{"compound": "As₂Cd", "space_group": "I4₁22, no. 98", "system": "under 3 GPa pressure", "method": "PET-OMAD-S (machine-learned potential)", "atomic volume [Å³ per atom]": 23.2}
{"compound": "CaHg₃La₂", "space_group": "P4/mmm, no. 123", "method": "HISS", "atomic volume [Å³ per atom]": 29.4}
{"compound": "Co₃Ni₂Pd", "space_group": "P6̄m2, no. 187", "system": "under biaxial strain of -1% in the (112̄0) plane", "method": "EAM (force field)", "atomic volume [Å³ per atom]": 11.7}
{"compound": "Sb₂Se₅", "space_group": "C2/c, no. 15", "method": "HSE06 hybrid DFT", "atomic volume [Å³ per atom]": 28.9}
{"compound": "Ge₂LaPt₂Zr", "space_group": "P3̄m1, no. 164", "method": "r2SCAN meta-GGA", "atomic volume [Å³ per atom]": 20.2}
{"compound": "RbNaTeCl6", "space_group": "P312", "system": "-1.2% uniaxial strain along [1-100]", "method": "DFT (PBEsol)", "atomic volume [Å³ per atom]": 33.1}
{"compound": "AlInLi₂S₄", "space_group": "I4̄2m, no. 121", "method": "HSE06 hybrid DFT", "atomic volume [Å³ per atom]": 21.0}
{"compound": "Hg₄S₃Te", "space_group": "P4̄m2, no. 115", "method": "vdW-DF2", "atomic volume [Å³ per atom]": 32.4}
{"compound": "GeIn₂MgN₄", "space_group": "I4̄2m, no. 121", "system": "under biaxial strain of -1.5% in the (100) plane", "method": "r2SCAN meta-GGA", "atomic volume [Å³ per atom]": 13.4}
{"compound": "As₂Ca₂Sr", "space_group": "P3̄m1, no. 164", "system": "under biaxial strain of +1.2% in the (0001) plane", "method": "PET-OMat-S (machine-learned potential)", "atomic volume [Å³ per atom]": 31.4}
{"compound": "Ge₄Pb₃S₃Se₄", "space_group": "R3m, no. 160", "method": "DFT (PBEsol)", "atomic volume [Å³ per atom]": 23.2}
{"compound": "O₄SiZr", "space_group": "P6₃mc, no. 186", "method": "DFT (PBEsol)", "atomic volume [Å³ per atom]": 23.3, "experiment": "O4SiZr (I41/amd): volume 10.93 Å³/atom (diffraction)"}